Computed values

r2SCAN run on GaInAg2Au8 (space group P2/m, #10) finished: average DOS within approximately ±0.4 eV of the Fermi level = 0.281 states/eV per atom
PET-OMat-S (machine-learned potential) run on barium iron tantalate (space group P4/mmm, #123), P4/mmm order with 67% unlike pairs (remark: not the ground state) finished: atomic volume = 13.9 A^3/atom
PBEsol run on Mn2NbV3 (space group P4/mmm, #123) finished: average DOS within approximately ±0.2 eV of the Fermi level = 0.702 states/eV per atom, modulus of rigidity (Hill average) = 67.12 GPa, Hill-averaged Young's modulus = 183.2 GPa, C11 = 393.8 GPa, C12 = 137.0 GPa, C13 = 184.5 GPa
PBEsol run on Co2SmP2 (space group I4/mmm, #139) finished: average DOS within approximately ±0.2 eV of the Fermi level = 2.070 states/eV per atom, spin polarization near the Fermi level = 79.11 %, largest on-site spin moment = 5.304 μ_B
PET-OMat-S (machine-learned potential) run on MgV3N (space group Pm-3m) finished: modulus of rigidity (Hill average) = 40.50 GPa, Hill-averaged Young's modulus = 112.3 GPa, C11 = 220.0 GPa, C12 = 138.1 GPa, C44 = 40.20 GPa, Poisson's ratio (Hill) = 0.387
PBEsol+DMFT run on Mn2GeCl6 (space group C2/m) finished: theoretical band gap E_g = 3.96 eV
SevenNet-l3i5+D3(BJ) (machine-learned potential) run on SeO3 (space group P-421c), at 6 GPa finished: atomic volume = 11.9 A^3/atom [measured: SeO3 (P-421c) at ambient pressure: volume 15.32 Å³/atom (diffraction)]
BEEF-vdW run on NiTi7 (space group I4/mmm, #139) finished: average DOS within approximately ±0.2 eV of the Fermi level = 1.777 states/eV per atom
HSE06 run on Pb6Ir7Y4 (space group Im-3m, #229), +1% uniaxial strain along [001] finished: average DOS within approximately ±0.4 eV of the Fermi level = 0.297 states/eV per atom, energy difference ΔE with respect to the unstrained lattice = 1.353 meV atom⁻¹, uniaxial tensile stress (negative in compression) = 2.080 GPa
rev-vdW-DF2 run on HfSn4Se10 (space group P-3m1) finished: atomic volume = 26.1 A^3/atom
r2SCAN run on Sb4N6Se (space group Pnnm) finished: atomic volume = 21.2 A^3/atom
LDA run on TiV4C5 (space group R-3m, #166), +2% biaxial strain in the (0001) plane finished: average DOS within approximately ±0.2 eV of the Fermi level = 0.435 states/eV per atom
r2SCAN run on AuCuSr4As2 (space group P4/mmm, #123), P4/mmm order with 67% unlike pairs finished: E − E(P4/mmm order, 100% unlike pairs) = 79.58 meV atom⁻¹
HSE12 run on BaHOBr (space group P63mc, #186), on the lattice of SrHOBr (remark: doubtful) finished: hole effective mass m_h* harmonically averaged over directions = 2.449 m₀
PET-MAD-S 1.6 (machine-learned potential) run on MgSnH6 (space group P312) (remark: without LO-TO splitting) finished: top zone-centre optical mode = 1750 1/cm
PBEsol run on TiTa2CoAl8 (space group Pmm2) finished: atomic volume = 15.0 A^3/atom
PBEsol+D3(BJ) run on Ga4CO4 (space group Cmc21, #36) finished: theoretical minimum direct band gap = 2.735 eV
r2SCAN run on Ni5RhWTa (space group Amm2, #38) finished: average DOS within approximately ±0.2 eV of the Fermi level = 0.622 states/eV per atom
HSE06 run on GdLa6Se8 (space group Fm-3m, #225), -2.4% biaxial strain in the (001) plane finished: average DOS within approximately ±0.4 eV of the Fermi level = 0.383 states/eV per atom, spin polarization near the Fermi level = 8.21 %, largest on-site spin moment = 7.122 μ_B, energy difference ΔE with respect to the unstrained lattice = 18.89 meV atom⁻¹, half-trace of the in-plane stress tensor (compression negative) = -4.594 GPa
LDA+SOC run on Ni5Pt2Fe3 (space group P4/mmm, #123) finished: average DOS within approximately ±0.2 eV of the Fermi level = 1.179 states/eV per atom, largest on-site spin moment = 2.582 μ_B, maximum magnitude of the site-projected orbital moment = 0.064 μ_B
AM05+SOC run on PdRu6Sn4 (space group P3m1), at 3 GPa finished: net magnetization = 0.00 Bohr magnetons per atom
MS2 run on Ga5Sc4Ba (space group P4/mmm, #123) (remark: doubtful) finished: average DOS within approximately ±0.2 eV of the Fermi level = 0.527 states/eV per atom
r2SCAN+D3(BJ) run on hafnium ditelluride (space group P63mc, #186) finished: average DOS within approximately ±0.2 eV of the Fermi level = 0.188 states/eV per atom
DSH run on C30H12O4 (space group P-1, #2), at 8 GPa finished: theoretical band gap E_g = 1.82 eV [measured: C30H12O4 (P-1): optical gap 2.2 eV (film, UV-vis absorption onset)]